Calculated properties

PtSe2 (space group P-3m1), on the lattice of SnSe2 / rev-vdW-DF2 / computed direct gap E$_{g}$,dir: 0.564 eV
Hg$_{3}$PbSe$_{2}$Te$_{2}$ (space group #6) / HSE06@PBE / computed direct gap E$_{g}$,dir: 0.808 eV
NaLiSbNbS$_{6}$ (space group #146), +3% uniaxial strain along [0001] / HSE06@PBE / computed direct gap E$_{g}$,dir: 1.353 eV
greenockite (CdS) / PBE / computed direct gap E$_{g}$,dir: 1.221 eV [observed: band gap 2.4 eV (295 K)]
Sr$_{3}$O$_{2}$Se (space group #164) / r2SCAN / computed direct gap E$_{g}$,dir: 2.454 eV
ScYO$_{3}$ (space group #155) / r2SCAN / computed direct gap E$_{g}$,dir: 4.988 eV
vacancy-ordered double perovskite K2PtBr6 (space group Fm-3m), -1.5% biaxial strain in the (001) plane / HSE06@PBE / computed direct gap E$_{g}$,dir: 1.710 eV
GeSi$_{2}$N$_{4}$ (space group #9), -2.25% biaxial strain in the (001) plane / LDA / computed direct gap E$_{g}$,dir: 3.661 eV
Sn$_{3}$SSe$_{5}$ (space group #156), -3% uniaxial strain along [0001] / HSEsol / computed direct gap E$_{g}$,dir: 1.330 eV [observed: unstrained Sn3SSe5 (alloy, P-3m1): optical gap 1.41 eV (300 K, piezoreflectance)]
ordered In$_{0.6}$Ga$_{0.2}$Al$_{0.2}$P (space group #44) / r2SCAN / computed direct gap E$_{g}$,dir: 1.563 eV
SnGe3O8 (space group P2), +2% uniaxial strain along [001] / HSE06@PBE / computed direct gap E$_{g}$,dir: 3.176 eV
ordered SrZr$_{0.5}$Ti$_{0.5}$O$_{3}$ (space group #99) / PBE / computed direct gap E$_{g}$,dir: 2.322 eV
HfSnO4 (space group P-3m1), +2% biaxial strain in the (0001) plane / HSE06@PBE / computed direct gap E$_{g}$,dir: 3.379 eV
ordered MgHf$_{0.5}$Ti$_{0.5}$O$_{3}$ (space group #123) / HSE06 / computed direct gap E$_{g}$,dir: 2.624 eV
AlScYN$_{3}$ (space group #65) / PBE / computed direct gap E$_{g}$,dir: 0.437 eV
ordered In$_{0.5}$Ga$_{0.5}$N (space group #115), +3.6% shear strain between [110] and [001] / PBE / computed direct gap E$_{g}$,dir: 0.317 eV [observed: In0.5Ga0.5N (alloy, wurtzite, P63mc): band gap 1.75 eV (film, 295 K, optical absorption)]